AuLi3Cl4 [R3m, #160] by r2SCAN → volume 21.3 Å³ per atom
Al2Pd2La [P4/nmm, #129] by PET-OMAD-S (machine-learned potential) → volume 19.2 Å³ per atom
In3Ga4AlAs8 [Pm], +2% biaxial strain in the (010) plane by LDA → volume 24.9 Å³ per atom
L11 CuPt by r2SCAN → elastic Debye temperature 323.3 K [measured: Debye temperature 314 K (from the low-temperature heat capacity, on a sample with 50.44 at.% Pt)]
PbTiSe [P4/nmm, #129] by r2SCAN → density of states within about 0.2 eV of the Fermi level 0.592 states/eV per atom
TaNb2VN4 [Pmm2], +1% biaxial strain in the (001) plane by PBEsol (remark: without LO-TO splitting) → top optical phonon 645 cm⁻¹
HgSn4PbSe6 [P2/m, #10] by optB88-vdW → energy of formation -0.51 eV per atom
Y4N2STe2 [C2/m, #12], uniaxial [001] strain of +0.8% by SG4 → computed smallest direct gap 0.885 eV
PtRh6Cr [P4/mmm, #123] by SevenNet-l3i5 (machine-learned potential) → shear modulus (Hill average) 87.24 GPa, Young's modulus (Hill average) 235.2 GPa, elastic constant C11 328.1 GPa, elastic constant C12 226.3 GPa, elastic constant C13 226.6 GPa, elastic constant C33 310.3 GPa
CuAu3Cr2 [P4/mmm, #123] by OFR2 (remark: not the ground state; doubtful: it includes the strain energy of another functional's geometry) → energy of formation 0.12 eV per atom
Sn4PdLa [Cmcm, #63] by PET-OMAD-S (machine-learned potential) (remark: without LO-TO splitting) → top optical phonon 179 cm⁻¹
NiRbO6I [P312, #149], in the unit cell of KNiO6I by PBEsol → shear modulus (Hill average) 35.49 GPa, Young's modulus (Hill average) 92.32 GPa, elastic constant C11 183.8 GPa, elastic constant C12 80.51 GPa, elastic constant C13 41.06 GPa